Ti4Cr3N7 (C2/m)
functional: SevenNet-l3i5 (machine-learned potential)
remark: without LO-TO splitting
top optical phonon: 521 cm⁻¹

cubic zirconia
functional: DFT-LDA
volume: 11 Å³ per atom
lab value: volume = 10.99 Å³/atom (diffraction)